Simulation summary

1. germanium(IV) oxide (space group No. 1): HISS calculated smallest direct gap 6.948 eV; vs observed: GeO2 (rutile, P42/mnm): band gap = 4.68 eV (10 K, optical absorption)
2. Sr3SSe2 (space group No. 164), at 2 GPa: r2SCAN+D3(BJ) volume 28.1 Å³ per atom
3. Hg2CdSeTe2 (space group No. 44), at 3 GPa: HSE06 calculated smallest direct gap 0.422 eV
4. Ni6In2N (space group Fm-3m): SOGGA formation energy -0.20 eV per atom